vdW-DF-cx predicts that CuScCl₄ (I4̄, #82) has an energy of formation of -1.69 eV per atom.

r²SCAN+D3(BJ)-ATM gives KRbH₂I₄ (I422, #97) an energy of formation of -1.05 eV per atom.

DFT-LDA predicts that RuPdAl₂ (Fm3̄m, #225) has an energy of formation of -0.84 eV per atom.

r²SCAN+rVV10 predicts that LaHBrI (P63mc) has an energy of formation of -1.85 eV per atom.

HSE06 hybrid DFT gives Hf₂NiS₄ (Cm, #8) an energy of formation of -1.51 eV per atom.

DFT (PBEsol) gives La₂RhTe (R3̄m, #166) an energy of formation of -1.07 eV per atom.

r2SCAN meta-GGA gives Zr₂ZnAl₃ (R3̄m, #166) an energy of formation of -0.59 eV per atom.

SCAN+rVV10 predicts that Cd₄MgBeS₂Se₄ (Cm, #8) (remark: doubtful: it includes the strain energy of another functional's geometry) has an energy of formation of -0.85 eV per atom.

r2SCAN meta-GGA predicts that Cr₅Cu (Cmmm, #65) (remark: doubtful: the reference from which the result counts may be unsound) has an energy of formation of 0.43 eV per atom.

r2SCAN meta-GGA predicts that Rb₅AuO₂Te (P4/mmm, #123) has an energy of formation of -1.18 eV per atom.

WC gives In₃Ga₂AsBi₄ (R3m, #160) (remark: doubtful: it includes the strain energy of another functional's geometry) an energy of formation of 0.03 eV per atom.

PET-OMat-S (machine-learned potential) gives Ni2Si (Fm-3m) an energy of formation of -0.40 eV per atom. In the lab, Ni2Si (Pnma) shows a formation enthalpy of -141 kJ/mol (thermochemical value of Oelsen and Samson-Himmelstjerna).